First-principles data

Calculations on B2PAs (space group I-42d) (-0.8% uniaxial strain along [001]) with r2SCAN+rVV10 yield an average volume per atom of 12.5 Å³/atom. In experiments on PdTi (Pm-3m) at ambient pressure, the volume is 16.08 Å³/atom (diffraction). With DFT (PBEsol), we obtain for PdTi (space group Pm3̄m) (at a pressure of 16 GPa) an average volume per atom of 14.2 Å³/atom. Calculations on Pt₈Cu (space group I4/mmm) with HSE06 hybrid DFT yield an average volume per atom of 14.8 Å³/atom. Calculations on PdNi₂B (space group Cmcm) (biaxial ε∥ = -0.5%, (001) plane) with r2SCAN meta-GGA yield an average volume per atom of 10.3 Å³/atom.